We ran LDA on Bi substituting for Nb (next to 2 C and 4 N) in Ti3Nb2CN4 (space group Cm) (1 of 6 replaced) and found that its electronic density of states near the Fermi level (within about 0.4 eV) is 0.385 states/eV per atom.
When Pb3Hf2TiO9 (space group Cm) is calculated with PBE, the CBM effective mass is 1.46 m_0.
We ran r²SCAN on P substituting for S in shandite Rh3Sn2S2 (space group R-3m) (1 of 8 replaced) and found that its substitutional energy is 0.14 eV.
We ran HSE06@PBE on the (11-20) surface of LiAlS2 (space group R3m) (5.7 Å film) and found that its EA is 3.77 eV.
We ran PBE+D3(BJ) on epsilon-indium monoselenide (+2% biaxial strain in the (0001) plane) and found that its lattice parameter along the a axis is 4.105 Å and its c is 16.32 Å. As measured, unstrained InSe (P-6m2) has a = 4.005, c = 16.64 Å (X-ray diffraction).
When the (100) surface of CaPd2As2 (space group I4/mmm) (4.3 Å film) is calculated with PET-OMat-S (machine-learned potential), the specific surface energy is 0.63 J m⁻².
We ran PBEsol on the TiGeSi(010) surface (space group Fdd2) (film thickness 6.5 Å) and found that its mean nearest-neighbour (NN) spacing is 2.595 Å, its geometric slab thickness excluding atomic radii is 4.545 Å and its min. internuclear distance is 2.560 Å.
When Sn3S2Se4 (space group Cm) is calculated with r2SCAN+D3(BJ), the harmonic mean of the directional hole effective masses is 0.476 m_0.